{"compound": "orthorhombic NaPrMn2O6", "space_group": "Pmn2_1, #31", "method": "HSE06", "remark": "4f levels left out", "theoretical Eg (direct) [eV]": 2.36}
{"compound": "monoclinic FeScNb2O8", "space_group": "P2/c, #13", "method": "r²SCAN+U", "theoretical Eg (direct) [eV]": 2.83}
{"compound": "trigonal BiTiSbO6", "space_group": "P312, #149", "method": "HSE06", "theoretical Eg (direct) [eV]": 3.09}
{"compound": "tetragonal CuZnPS4", "space_group": "I-4, #82", "method": "HSE06", "theoretical Eg (direct) [eV]": 3.37}
{"compound": "orthorhombic NaScSi2O6", "space_group": "Pbcn, #60", "method": "r2SCAN", "theoretical Eg (direct) [eV]": 5.68}
{"compound": "orthorhombic Sr2Mn2O5", "space_group": "Amm2, #38", "method": "r²SCAN+U", "theoretical Eg (direct) [eV]": 1.55}
{"compound": "tetragonal GdTcO4Br2", "space_group": "I-4m2, #119", "method": "r²SCAN+rVV10", "theoretical Eg (direct) [eV]": 2.00}
{"compound": "BeGeN2", "space_group": "P-3m1", "method": "HSE06", "theoretical Eg (direct) [eV]": 3.92, "experimental value": "BeGeN2 (Pmc21): band gap = 4.9 eV (powder, diffuse reflectance)"}
{"compound": "BaAl2Se2S2", "space_group": "C2", "method": "HSE06", "theoretical Eg (direct) [eV]": 4.47, "volumetric mass density [g/cm3]": 3.57}
{"compound": "triclinic AgCuF5", "space_group": "P-1, #2", "method": "HSE06", "theoretical Eg (direct) [eV]": 2.16}
{"compound": "tetragonal Lu2SeF4", "space_group": "P4_2/mnm, #136", "method": "r²SCANh", "theoretical Eg (direct) [eV]": 4.27, "volumetric mass density [g/cm3]": 8.96, "energy relative to the most stable decomposition products [meV atom⁻¹]": 95}
{"compound": "Rb2KCuF6", "space_group": "Fm-3m", "method": "r2SCAN", "theoretical Eg (direct) [eV]": 2.34}
{"compound": "tetragonal CsLiMn2As2", "space_group": "P4/nmm, #129", "method": "r²SCAN+rVV10", "theoretical Eg (direct) [eV]": 0.97}
{"compound": "CsK2Cd3Sb3", "space_group": "P63/mcm", "method": "HSE06", "theoretical Eg (direct) [eV]": 0.81}
{"compound": "tetragonal NaGdO2", "space_group": "I4_1/amd, #141", "method": "PBE", "theoretical Eg (direct) [eV]": 3.46}
{"compound": "hexagonal Si", "space_group": "P6_122, #178", "method": "HSE06", "theoretical Eg (direct) [eV]": 2.45, "experimental value": "Si (Fd-3m): smallest direct gap = 3.35 eV (298 K, unstrained, E0' transition at zone centre)"}
{"compound": "triclinic La6PtI10", "space_group": "P-1, #2", "method": "HSE06", "theoretical Eg (direct) [eV]": 0.65}
{"compound": "tetragonal BaGa2Se4", "space_group": "I-4, #82", "method": "HSE06", "theoretical Eg (direct) [eV]": 3.05}
{"compound": "BaCu3O4", "space_group": "Cmmm", "method": "HSE06", "theoretical Eg (direct) [eV]": 3.29}
{"compound": "triclinic Ag3Co2F7", "space_group": "P1, #1", "method": "r²SCAN+U", "theoretical Eg (direct) [eV]": 1.44}
{"compound": "tetragonal K2BaSnTe4", "space_group": "I-42m, #121", "method": "HSE06", "theoretical Eg (direct) [eV]": 1.56}
{"compound": "trigonal Li2Y2CdTe5", "space_group": "P3m1, #156", "method": "HSE06", "theoretical Eg (direct) [eV]": 2.03, "volumetric mass density [g/cm3]": 5.01, "energy relative to the most stable decomposition products [meV atom⁻¹]": 28}
{"compound": "FeSiS", "space_group": "P21/c", "method": "PBE", "theoretical Eg (direct) [eV]": 0.56}
{"compound": "orthorhombic Rb2AuAlC6", "space_group": "Pmm2, #25", "method": "r2SCAN", "theoretical Eg (direct) [eV]": 2.85}